Computed values

| Crystal | Symmetry | Method | V/N [Å³ per atom] | observed |
|---|---|---|---|---|
| tetragonal ZrO2 | P42/nmc, No. 137 | rVV10 | 11.7 | volume = 11.13 Å³/atom (diffraction) |